Computed values

| compound | symmetry | method | result | measured |
|---|---|---|---|---|
| RbPrO2 | Cmcm | DFT (r2SCAN) | ρ 5.33 g/cm^3 | - |
| CrO2 | I4/m | r2SCAN+U | atomic volume 11.7 Å³/atom | CrO2 (P42/mnm): volume = 9.50 Å³/atom (diffraction) |